DFT results

Compound	Space group	Method	V/N [A^3/atom]	measured
Ba2Cu6GaAl	R-3m	r²SCAN	20.1	-
La2MgMnSe5	Cmc21	r²SCAN	24.8	-
LaY3P4	Cmmm	r²SCAN	24.2	-
CsZn2CrI8	#148	r²SCAN+U+rVV10	36.9	-
MgPd	#123	r²SCAN	15.7	MgPd (Pm-3m): volume 15.78 Å³/atom (diffraction)
Tc2O3Cl4	#12	r²SCAN+rVV10	20.2	-
Zr2WRu5B2	P4/mbm	r²SCAN	13.6	-
Y6InSe3	P21/m	r²SCAN+rVV10	26.9	-